C6H9Cl3N2O5Sn (P-1): theory against experiment

Volume
- calculated, r2SCAN+rVV10: 12.37 Å³/atom
- lab: 12.87 Å³/atom (120 K, diffraction)